Calculated properties

Formula; Space group; System; Functional; Remark; Result; experiment
V3Ag2; I4/mmm; Fe_V (8-fold site), substituted fraction x = 1/15; PBEsol; -; density of states within about 0.4 eV of the Fermi level 0.970 states/eV per atom; -
WTiSiC3; P3m1; N substituting for C (next to 1 Ti and 3 W), 1 in 12; LDA; -; density of states within about 0.4 eV of the Fermi level 0.338 states/eV per atom; -
Rh15Ir2Pt19; P-1; pair in the far arrangement; HISS; -; density of states within about 0.4 eV of the Fermi level 0.987 states/eV per atom; -
La6In2Al; P31m; neutral In vacancy, 27-atom cell; AM05; -; density of states within about 0.4 eV of the Fermi level 1.270 states/eV per atom; -
HfWTi2O8; Cmmm; V_Ti^{0}, 24-atom simulation cell; r2SCAN; -; density of states within about 0.4 eV of the Fermi level 0.000 states/eV per atom; -
A15 Mo3Si; Pm-3n; Pd substituting for Si, 12.5% Pd; r2SCAN-L; -; density of states within about 0.4 eV of the Fermi level 0.492 states/eV per atom; -
AuNi5Se8; I-4m2; Te_Se (next to 1 Au and 3 Ni), substituted fraction x = 1/16; HSE06; -; density of states within about 0.4 eV of the Fermi level 0.442 states/eV per atom; -
Sr3TiAl2O9; P-3m1; neutral Sr vacancy (site 1 of 2), 45-atom cell; optB88-vdW; -; density of states within about 0.4 eV of the Fermi level 0.680 states/eV per atom; -
BaAg10Zn2; P-1; neutral Ag vacancy (site 6 of 6), 26-atom cell; r2SCAN+D4; -; density of states within about 0.4 eV of the Fermi level 0.318 states/eV per atom; -
YAu2Al4Si; P4/nmm; neutral Si-on-Au antisite (5-fold site), 32-atom cell; PBEsol; -; density of states within about 0.4 eV of the Fermi level 0.314 states/eV per atom; -
Nb; Im-3m; Ba substituting for Nb, 3.12% Ba; r2SCAN+SOC; -; density of states within about 0.4 eV of the Fermi level 1.310 states/eV per atom; -
W3Ge; Pm-3n; neutral W vacancy, 32-atom cell; HSE06; -; density of states within about 0.4 eV of the Fermi level 0.367 states/eV per atom; -
Sc3RhNi2Ge3; Amm2; -; MS0; -; density of states within about 0.4 eV of the Fermi level 0.477 states/eV per atom; -
AuBiOS; Cmme; -; HSE06; -; density of states within about 0.4 eV of the Fermi level 0.024 states/eV per atom; -
Ca4IrCu; C2/c; V_Cu^{0}, 24-atom simulation cell; PBEsol; -; density of states within about 0.4 eV of the Fermi level 0.582 states/eV per atom; -
Sr2ZnSb2; Ibam; Ge_Sb, substituted fraction x = 1/12; PBEsol; doubtful: it relaxed to a cell whose proportions differ from the given one's by over 8%; density of states within about 0.4 eV of the Fermi level 0.251 states/eV per atom; -
Sr2Ag3ZnAl4; P-4m2; -; optB88-vdW; -; density of states within about 0.4 eV of the Fermi level 0.486 states/eV per atom; -
Ir7Al; Fm-3m; V_Ir^{0} (next to 12 Ir), 32-atom simulation cell; optPBE-vdW; -; density of states within about 0.4 eV of the Fermi level 0.845 states/eV per atom; -
In6BiSb2Se3; C2/m; -; HSE06; -; "density of states within about 0.4 eV of the Fermi level 0.278 states/eV per atom; highest zone-centre vibration of the computed cell 163.8 cm⁻¹"; -
TiNb2Si2; P4/mbm; In substituting for Si, 1 in 12; r2SCAN; -; density of states within about 0.4 eV of the Fermi level 0.325 states/eV per atom; -
HfNb4MoN6; R3; C substituting for N (site 1 of 2), 16.7% C; PBEsol; -; density of states within about 0.4 eV of the Fermi level 0.292 states/eV per atom; -
Sc2RhGa8; P4/mmm; V_Ga^{0} (site 1 of 3), 33-atom simulation cell; HISS; -; density of states within about 0.4 eV of the Fermi level 0.249 states/eV per atom; -
Y2OsNiSi2Ge2; Pm; -; HSEsol; -; density of states within about 0.4 eV of the Fermi level 0.380 states/eV per atom; -
V5S8 (pentavanadium octasulfide); C2/m; -; HSEsol; -; "density of states within about 0.4 eV of the Fermi level 0.129 states/eV per atom; spin polarisation near the Fermi level -17.58 %; largest spin moment on one atom 1.888 μB"; ordered moment = 1.5 μB (for V, neutron diffraction)
6H-BaFeO3; -; Ca_Ba (site 2 of 2), substituted fraction x = 1/6; r2SCAN; -; "density of states within about 0.4 eV of the Fermi level 0.228 states/eV per atom; spin polarisation near the Fermi level -92.43 %; net spin moment of the cell 20 μB; largest spin moment on one atom 3.748 μB"; -
C15 YbPt2; -; V_Yb^{0}, 24-atom simulation cell; HSE06; -; density of states within about 0.4 eV of the Fermi level 0.550 states/eV per atom; -
TiAl3-type Pd3In; I4/mmm; Ti_Pd (site 2 of 2), substituted fraction x = 1/24; LDA; -; density of states within about 0.4 eV of the Fermi level 0.495 states/eV per atom; -
Mg2Ir5ZnB2; P4/mbm; neutral Ir-on-Zn antisite, 40-atom cell; BEEF-vdW; -; density of states within about 0.4 eV of the Fermi level 0.410 states/eV per atom; -
CuZnCr4S8; I-4m2; S_Cr^{0}, 28-atom simulation cell; HSE06; -; "density of states within about 0.4 eV of the Fermi level 0.097 states/eV per atom; spin polarisation near the Fermi level 77.07 %; net spin moment of the cell 20 μB; largest spin moment on one atom 2.918 μB"; -
Ta4IrPdNi2Si8; Cm; -; PBEsol; -; "density of states within about 0.4 eV of the Fermi level 0.409 states/eV per atom; energy of mixing from Ta2PdNiSi4 and Ta2IrNiSi4 in the Pm structure 8.297 meV/atom"; -
FeNi4Zn3; P4/mmm; -; HSE06; -; "density of states within about 0.4 eV of the Fermi level 0.261 states/eV per atom; spin polarisation near the Fermi level -4.54 %; largest spin moment on one atom 3.404 μB"; -
Nb2W3Mo2; R-3m; neutral Nb vacancy, 28-atom cell; LDA; -; density of states within about 0.4 eV of the Fermi level 0.589 states/eV per atom; -